Calculated properties

Crystal & Symmetry & System & Functional & Remark & Result & experiment \\
\hline
Li2TeS3 & P2_1/c & - & TASK & - & calculated smallest direct gap 1.196 eV & optical gap 1.95 eV (at an unstated temperature, from the optical absorption spectrum) \\
CuGa2AsTe2 & - & (100) film, about 10 Å thick (on the ordered crystal's own axes), with Bi for the outermost As & HSE06 & doubtful & electron affinity 3.9 eV & - \\
Nb3ReSe8 & Cm & sheet, 2 layers thick & mBEEF & doubtful: a missing or small moment may come from starting with too little spin, or none & net magnetic moment 0.0 μB/atom & - \\
Ga4AlP3As2 & R3m & Si-on-Ga substitution (site 1 of 4), substituted fraction x = 1/16 & HSE06 & doubtful: it includes the strain energy of another functional's geometry & substitution energy 1.8 eV & - \\
GaB5P6 & P1 & Hg-on-B substitution (site 3 of 5), substituted fraction x = 1/10 & r2SCAN & - & lattice constant a 3.307 Å; lattice constant b 5.564 Å; lattice constant c 9.136 Å; mean distance from the doped site to its 4 nearest neighbours 2.398 Å; change in volume per atom 6.410 % & - \\
BaAg3Sb2 & C2/m & (110) surface, 4.4 Å film & HISS & doubtful: it includes the strain energy of another functional's geometry & surface energy 0.6 J/m2 & - \\
Fe15Ni & Pm-3m & neutral vacancy on the Fe sublattice (site 1 of 4), supercell of 32 atoms & r²SCAN+rVV10 & - & density of states within about 0.4 eV of the Fermi level 0.652 states/eV per atom; spin polarisation near the Fermi level -57.74 %; largest spin moment on one atom 2.945 μB & - \\
LaY5As6 & C2/m & - & MS2 & - & density of states within about 0.4 eV of the Fermi level 0.105 states/eV per atom & - \\
Mg2C3 & Pnnm & (001) surface, 5.6 Å film & r2SCAN & - & electron affinity 2.4 eV & - \\
YO(11-20) slab & R-3m & film 10.7 angstroms in thickness & PBEsol & - & surface energy 1.0 J/m2 & - \\
Fe2Co3Ga(10-10) slab & P-3m1 & film 6.9 angstroms in thickness & PET-OMat-S (machine-learned potential) & - & surface energy 2.4 J/m2 & - \\
ErIr2Si2 & I4/mmm & - & PBEsol & - & density of states within about 0.2 eV of the Fermi level 1.120 states/eV per atom; spin polarisation near the Fermi level -75.06 %; largest spin moment on one atom 2.548 μB & ordered moment 8.76 μB (for Er, neutron diffraction and Mössbauer study) \\
Ta2Nb2Mn(0 0 1) slab & I4/mmm & film 8.1 angstroms in thickness & r2SCAN & - & density of states within about 0.2 eV of the Fermi level 1.282 states/eV per atom & - \\
ZrAu & P4/nmm & (101) surface, 12.2 Å film & SevenNet-0 (machine-learned potential) & - & surface energy 1.5 J/m2 & - \\
Pb6Se5 & C2/m & Bi-on-Pb substitution (site 2 of 2), substituted fraction x = 1/18 & HSE06 & doubtful: it includes the strain energy of another functional's geometry & substitution energy 0.8 eV & - \\
Ta4WC5 & - & (100) film, about 14 Å thick ({211} on the underlying cubic axes), with Nb for the outermost Ta & r2SCAN & - & density of states within about 0.2 eV of the Fermi level 0.428 states/eV per atom & - \\